DFT results

| compound | symmetry | system | functional | remark | electrical resistivity at 300 K [uOhm cm] | experiment |
|---|---|---|---|---|---|---|
| AuCa2Zn3 | R-3m, No. 166 | - | r²SCAN | - | 15.4 | - |
| LaRu2Sn2Y | P4mm, No. 99 | - | GGA-PBEsol | - | 64.5 | - |
| CdB | R-3m | on the lattice of MgB | r²SCAN | - | 6.7 | - |
| CoPtSi | F-43m, No. 216 | - | GGA-PBEsol | - | 4.2 | - |
| CN2NbW2 | Imm2, No. 44 | at the lattice parameters of Ta2NbCN2 | r²SCAN | - | 31.9 | - |
| Ge2Si2TaW | Amm2, No. 38 | - | r²SCAN | - | 13.9 | - |
| HfN4Zr3 | Pmmm, No. 47 | - | GGA-PBEsol | - | 12.4 | - |
| rutile osmium dioxide | - | [110]–[001] shear strain: +1.8% | r²SCAN | - | 19.4 | unstrained OsO2 (P42/mnm): resistivity = 22.4 μΩ cm (single crystal, 295 K) |
| MoNbZr | Imma, No. 74 | - | r²SCAN | - | 24.4 | - |
| HfMoZn4 | F-43m, No. 216 | - | GGA-PBEsol | - | 40.4 | - |
| La2Sc2Sn2N | I4/mmm | - | GGA-PBEsol | doubtful | 97.2 | - |
| AgSiY2 | Amm2, No. 38 | - | GGA-PBEsol | - | 56.9 | - |
| MgScSe2 | P4/mmm | - | GGA-PBEsol | doubtful | 29.8 | - |
| CaLaRu2Sn2 | P4mm, No. 99 | - | GGA-PBEsol | - | 69.9 | - |
| CHf2NTi2 | Cmmm, No. 65 | - | GGA-PBEsol | - | 26.4 | - |
| TiAg2Zn | I4/mmm | - | GGA-PBEsol | - | 26.3 | - |